Within PBEsol, Mg₂ZnO₃ (P3̄m1) (uniaxially strained by +1.6% along [0001]) is found to have a mean electron effective mass of 0.30 electron masses. CoCu₂Ni (Cmmm) was studied in PBEsol (remark: doubtful: it includes the strain energy of another functional's geometry), where its formation energy equals 0.17 eV per atom. AlIn₃Sb₄ (P4̄3m) was studied in PBE, where its calculated band gap equals 0.00 eV. Within optB88-vdW, MnFeSe₂ (P3̄m1) (uniaxially strained by -2.4% along [0001]) (remark: doubtful) is found to have a density of states within about 0.2 eV of the Fermi level of 0.429 states/eV per atom and a spin polarisation near the Fermi level of 34.08 %. Within PBE, L10 iron palladium (ferromagnetic) is found to have a density of states within about 0.4 eV of the Fermi level of 0.714 states/eV per atom, a spin polarisation near the Fermi level of -58.22 % and a largest spin moment on one atom of 2.872 μB. As measured, FePd (P4/mmm) has an ordered moment of 3.01 μB (for Fe, extrapolated from room temperature to 0 K, by neutron diffraction). Within MS2, Ga₆AlP₂As₅ (Cm) is found to have a hole mass (harmonic mean over directions) of 0.165 m_e. w-boron nitride (+1% (112̄0) biaxial strain) was studied in HSE06@PBE, where its calculated smallest direct gap equals 9.863 eV. In the lab, BN (hexagonal (h-BN), P63/mmc) shows a smallest direct gap of 6.4 eV (film, 300 K, photocurrent spectroscopy). Within PBEsol, ZrTiSe4 (P-4m2) (at 3 GPa) is found to have a lattice constant a of 4.453 Å, a lattice constant c of 6.425 Å, a density of 5.931 g/cm³, a mean distance to the nearest neighbour of 2.594 Å, a shortest distance from Se to its first shell of neighbours of 2.561 Å and a longest distance from Se to its first shell of neighbours of 3.340 Å. cerium monoxide (R3m) was studied in PBEsol (remark: not the ground state), where its volume equals 19.7 Å³ per atom. Within LDA, a sheet of MoSe2 (+1.2% uniaxial strain in its plane, at right angles to a shortest lattice vector) is found to have an electron affinity of 3.84 eV. K₂HgAs (P6₃/mmc) (+2% (101̄0) biaxial strain) was studied in PET-MAD-S 1.6 (machine-learned potential), where its volume equals 32.1 Å³ per atom. Within HSE06, a sheet of ZnGa2S4 is found to have an electron affinity of 3.44 eV. Within PBE+U, GdNi9Ge4 (I4/mcm) is found to have a net magnetic moment of 0.52 μB per atom. Within PBE, LaScTa₂O₈ (C2) is found to have a formation energy of -3.16 eV per atom. AuCuSn₂ (P3m1) (uniaxially strained by +1% along [0001]) was studied in PET-OMat-S (machine-learned potential), where its volume equals 21.7 Å³ per atom. Within PET-OMat-S (machine-learned potential), HfZr (P6̄m2) (+3% (0001) biaxial strain) is found to have a lowest optical phonon at the zone centre (negative if imaginary) of 81.59 cm⁻¹. Within PBEsol, Li3Bi (P63/mmc) (remark: doubtful) is found to have a static dielectric constant of 14.0. Within SevenNet-l3i5 (machine-learned potential), GaVC2 (P63mc) (remark: without LO-TO splitting) is found to have a highest zone-center phonon frequency of 812 cm⁻¹. Within PW91, ScInAl₄N₆ (Cm) (+0.75% (010) biaxial strain) is found to have a calculated smallest direct gap of 2.975 eV. Within SevenNet-l3i5 (machine-learned potential), NiCu₂Al₂ (R3m) (remark: without LO-TO splitting) is found to have a highest zone-center phonon frequency of 391 cm⁻¹. Within PBEsol, Sn₅SSe₄ (R3̄m) (+1% (0001) biaxial strain) is found to have a strain normal to the (0001) plane of -1.074 %. Within PBE, FePt₃B₄ (Cm) is found to have a calculated band gap of 0.00 eV. WGeO4 (F-43m) (at 1.5 GPa) was studied in PBEsol, where its lattice constant a equals 8.943 Å, its density equals 2.976 g/cm³, its mean distance to the nearest neighbour equals 1.827 Å and its mean distance from the Ge site to its 4 nearest neighbours equals 2.099 Å. Zr₃N₂O₃ (Cmcm) (at 6 gigapascals) was studied in PBE, where its density equals 5.171 g/cm³, its mean distance to the nearest neighbour equals 2.090 Å and its mean distance from the Zr site to its 6 nearest neighbours equals 2.142 Å.